{"compound": "F₄MnZn", "space_group": "Cc", "method": "r2SCAN+U", "mean atomic volume [Å³ per atom]": 11.6}
{"compound": "Bi₂Ca₄Te", "space_group": "I4̄2d", "method": "r2SCAN+rVV10", "mean atomic volume [Å³ per atom]": 31.1}
{"compound": "Ca₂Ir₄Si₃Zn", "space_group": "P4̄m2", "method": "DFT (r2SCAN)", "mean atomic volume [Å³ per atom]": 16.9}
{"compound": "NaO₆OsY₂", "space_group": "P2₁/c", "method": "DFT (r2SCAN)", "mean atomic volume [Å³ per atom]": 12.3}
{"compound": "Rb2PtF4", "space_group": "P4/mmm", "method": "DFT (r2SCAN)", "mean atomic volume [Å³ per atom]": 20.9}
{"compound": "C₃SiV₆", "space_group": "P2₁/m", "method": "DFT (r2SCAN)", "mean atomic volume [Å³ per atom]": 10.8}
{"compound": "Ba₂CaPd₃Sb₄", "space_group": "P4̄m2", "method": "r2SCAN+rVV10", "mean atomic volume [Å³ per atom]": 26.4}
{"compound": "FeS₃TiTl", "space_group": "P1̄", "method": "DFT (r2SCAN)", "mean atomic volume [Å³ per atom]": 21.2}
{"compound": "AsBr₆KTl₂", "space_group": "R3̄", "method": "r2SCAN+rVV10", "mean atomic volume [Å³ per atom]": 34.1}
{"compound": "Ag₂LaPd₅", "space_group": "I4/mmm", "method": "DFT (r2SCAN)", "mean atomic volume [Å³ per atom]": 17.3}
{"compound": "Mg4RhPd2Ag", "space_group": "R-3m", "method": "DFT (r2SCAN)", "mean atomic volume [Å³ per atom]": 15.9}
{"compound": "V5MoMn4", "space_group": "P4/mmm", "method": "DFT (r2SCAN)", "mean atomic volume [Å³ per atom]": 13.5}
{"compound": "KS₂Tl₂", "space_group": "R3̄m", "method": "r2SCAN+rVV10", "mean atomic volume [Å³ per atom]": 27.1}
{"compound": "FrNO₂", "space_group": "P3₁21", "method": "DFT (r2SCAN)", "mean atomic volume [Å³ per atom]": 21.4}
{"compound": "HfInLiPt", "space_group": "F4̄3m", "method": "DFT (r2SCAN)", "mean atomic volume [Å³ per atom]": 16.9}
{"compound": "Ni₁₆Sc₆Si₇ G-phase", "method": "DFT (r2SCAN)", "mean atomic volume [Å³ per atom]": 12.6}
{"compound": "Nb₆Pt₅Rh", "space_group": "Immm", "method": "DFT (r2SCAN)", "mean atomic volume [Å³ per atom]": 16.1}
{"compound": "C7H5N3O", "space_group": "P21/c", "method": "r2SCAN+rVV10", "mean atomic volume [Å³ per atom]": 10.0}
{"compound": "C₂GeMg₃Ni₉", "space_group": "P3̄m1", "method": "DFT (r2SCAN)", "mean atomic volume [Å³ per atom]": 12.2}
{"compound": "antiperovskite CCo₃Sn", "space_group": "Pm3̄m", "method": "DFT (r2SCAN)", "mean atomic volume [Å³ per atom]": 11.2}
{"compound": "sodium metaniobate (NaNbO₃)", "space_group": "Pm3̄m", "method": "DFT (r2SCAN)", "mean atomic volume [Å³ per atom]": 12.3, "lab value": "volume = 12.24 Å³/atom (diffraction)"}
{"compound": "DyRb₃Se₆Y₂", "space_group": "C2/m", "method": "r2SCAN+rVV10", "mean atomic volume [Å³ per atom]": 30.1}
{"compound": "O₈PtRb₃Y₃", "space_group": "R3̄m", "method": "DFT (r2SCAN)", "mean atomic volume [Å³ per atom]": 17.2}
{"compound": "BiCu₂Se₃", "space_group": "Cc", "method": "r2SCAN+rVV10", "mean atomic volume [Å³ per atom]": 23.5}